Calculated properties

rhombohedral InAlO<sub>2</sub> (R-3m, no. 166) by SevenNet-l3i5 (machine-learned potential) → atomic volume 12.0 Å³/atom
tetragonal TaSbO<sub>5</sub> (I4mm, no. 107) by PBEsol → atomic volume 18.6 Å³/atom
rhombohedral Ni<sub>4</sub>GeSi<sub>3</sub> (R3, no. 146), +0.5% biaxial strain parallel to (0001) by PBE → atomic volume 12.0 Å³/atom
tetragonal SrCeAlO<sub>4</sub> (I4mm, no. 107) by LDA+U → atomic volume 12.1 Å³/atom
tetragonal Cu<sub>2</sub>InGaSe<sub>4</sub> (I-42m, no. 121), +1.5% uniaxial deformation along [001] by SevenNet-l3i5 (machine-learned potential) → atomic volume 24.0 Å³/atom
rhombohedral Zn<sub>2</sub>HfSiO<sub>6</sub> (R3, no. 146) by PBE → atomic volume 10.6 Å³/atom
AlCu (R-3m) by EAM (force field) → atomic volume 13.0 Å³/atom; vs measured: AlCu (C2/m): volume = 14.03 Å³/atom (diffraction)
tetragonal zirconium titanate (I-4m2, no. 119), +1.5% biaxial strain parallel to (001) by rigid-ion Morse (force field) → atomic volume 13.1 Å³/atom
monoclinic Sc<sub>2</sub>Ga<sub>2</sub>SiO<sub>8</sub> (C2/m, no. 12) by PBE → atomic volume 11.9 Å³/atom
half-Heusler ScPtSb (F-43m) by PET-OMat-S (machine-learned potential) → atomic volume 21.7 Å³/atom
tetragonal Sr<sub>4</sub>Al<sub>2</sub>TaNbO<sub>12</sub> (I4/mmm, no. 139) by MACE-MPA-0 (machine-learned potential) → atomic volume 12.5 Å³/atom
cubic titanium dioxide (Fd-3m, no. 227), +1.5% biaxial strain parallel to (001) by GFN1-xTB (tight binding) → atomic volume 21.4 Å³/atom; vs measured: unstrained TiO2 (P42/mnm): volume = 10.39 Å³/atom (diffraction)